Calculated properties

| Compound | Method | Result |
|---|---|---|
| double perovskite Gd2ZnTiO6 | r2SCAN+U+rVV10 | volume per atom 11.6 Å3/atom |
| magnesium metagermanate ilmenite | a hybrid's calculation of manganese's light (HSE06 ΔSCF on r2SCAN+U's structure, scaled to measurement) | emission energy E_em of Mn²⁺ 1.828 eV |